DFT results

When HgZn3S2Te2 (R3m) is calculated with r2SCAN meta-GGA, the formation energy is -0.55 eV/atom.
We ran r2SCAN meta-GGA on rhombohedral In2 Mg3 Ni2 (#166) and found that its computed band gap E<sub>g</sub> is 0.00 eV.
We ran RPA@r²SCAN on tetragonal As1 Ni1 Zn1 (#129) and found that its energy difference ΔE with respect to the F-43m phase is -16.58 meV per atom.
When orthorhombic Ga1 Mn1 Ni1 Rh1 (#47) is calculated with SevenNet-0 (machine-learned potential), the volume per atom is 13.4 Å³/atom.
We ran DFT (PBEsol) on hexagonal delafossite YCuO<sub>2</sub> (remark: doubtful) and found that its effective mass of electrons is 0.77 m_e.
When tetragonal Ag1 Ca1 F1 Te1 (#129) (+1% uniaxial deformation along [001]) is calculated with r2SCAN meta-GGA (remark: doubtful), the direction-averaged hole mass m<sub>h</sub> (harmonic mean) is 0.495 m_e.
We ran CHGNet 0.3.0 (machine-learned potential) on orthorhombic La2 Ni1 O4 (#64) and found that its volume per atom is 13.9 Å³/atom. Experiment gives it a volume of 13.47 Å³/atom (diffraction).
When hexagonal Hg3 Ru2 Y1 (#191) (same cell size and shape as YRu<sub>2</sub>Zn<sub>3</sub>) is calculated with DFT (PBEsol), the Debye characteristic temperature from elastic data is 325.1 K.